Calculated properties

According to r2SCAN+D3(BJ)+SOC, the (11-20) surface of In4P3Sb (R3m) (10.7 Å film) has a computed Eg^dir of 1.051 eV.

At the HSE06+D3 level, a 2D sheet of orthorhombic mercury selenide (HgSe) (Pnma) (2 layers) shows a computed Eg^dir of 1.372 eV and a hole effective mass (harmonic mean over directions) of 0.240 mₑ. Experimentally, bulk HgSe (F-43m) has a band gap of 0.0 eV (zero-gap material).

At the HISS level, monoclinic W3MoS4Te4 (Cm) shows a computed Eg^dir of 1.689 eV and a hole effective mass (harmonic mean over directions) of 0.904 mₑ.

According to HSE, rhombohedral cadmium tin oxide (CdSnO3) (R3c) has a computed Eg^dir of 2.499 eV and a hole effective mass (harmonic mean over directions) of 2.151 mₑ. In the lab, CdSnO3 (Pnma) shows an optical gap of 3.0 eV (at an unstated temperature).

At the GGA-PBEsol level, the (11-20) surface plane of rhombohedral magnesium cadmium zinc sulfide (MgCd2ZnS4) (R3m) (4.0 Å film) shows a computed Eg^dir of 2.275 eV.

According to N12-SX, monoclinic potassium lithium hafnium selenide (K2Li2HfSe4) (C2/m) has a computed Eg^dir of 1.961 eV.

According to r2SCAN+D3(BJ)-ATM, the (010) surface plane of monoclinic Ga4BNP4 (Cm) (3.6 Å film) has a computed Eg^dir of 2.115 eV.

According to GGA-PBEsol, the (110) surface plane of tetragonal Mg2SSe (I-42d) (8.2 Å film) has a computed Eg^dir of 3.011 eV.

According to HSE, the (100) surface plane of monoclinic HgGeSe (P2_1/m) (7.9 Å film) has a computed Eg^dir of 1.122 eV.

At the HISS level, the (11-20) surface of CaSnTeO6 (P312) (5.3 Å film) shows a computed Eg^dir of 4.199 eV.

At the HISS level, a (001)-cut slab of potassium sodium zinc selenide (KNaZnSe2) (about 8 Å thick (on the ordered crystal's own axes)) shows a computed Eg^dir of 3.219 eV.

At the HSE06+D3(BJ) level, a 2D sheet of monoclinic Ga3SeS2 (Cm) (2 layers) shows a computed Eg^dir of 2.747 eV and a hole effective mass (harmonic mean over directions) of 4.514 mₑ.

According to HSE, the (010) surface plane of orthorhombic indium titanium fluoride (InTiF5) (Imm2) (8.9 Å film) has a computed Eg^dir of 3.304 eV.

According to HISS, the (110) surface plane of cubic potassium sodium iridium hydride (K2NaIrH6) (Fm-3m) (5.7 Å film) has a computed Eg^dir of 3.696 eV.

At the GGA-PBEsol level, the (101) surface plane of tetragonal lanthanum tantalum oxide (LaTaO4) (I4_1/a) (9.7 Å film) shows a computed Eg^dir of 4.146 eV.

According to HSE, the (100) surface of Rb2PdSSe (Imm2) (3.7 Å film) has a computed Eg^dir of 1.547 eV.

At the LDA level, rhombohedral GeBi2S4 (R-3m) shows a computed Eg^dir of 0.668 eV.

According to HSE, the (11-20) surface plane of rhombohedral cesium scandium sulfide (CsScS2) (R3m) (5.7 Å film) has a computed Eg^dir of 2.783 eV.

At the HISS level, orthorhombic tin oxide (SnO2) (Pnma) shows a computed Eg^dir of 4.319 eV. In experiments on SnO2 (tetragonal, P42/mnm), the band gap is 3.6 eV.

At the WC level, the (010) surface plane of monoclinic Cs2Al2P2S (C2/m) (5.9 Å film) shows a computed Eg^dir of 1.462 eV.

At the HSE level, the (11-20) surface of FrZnAs (P-6m2) (8.5 Å film) shows a computed Eg^dir of 1.603 eV.

At the GAM level, hexagonal SbSeCl (P6_3mc) shows a computed Eg^dir of 1.165 eV.

At the SOGGA level, the (010) surface plane of triclinic CdGe2O5 (P-1) (9.9 Å film) shows a computed Eg^dir of 1.657 eV.

At the N12-SX level, trigonal magnesium cadmium selenide (MgCd2Se3) (P-3m1) shows a computed Eg^dir of 1.576 eV.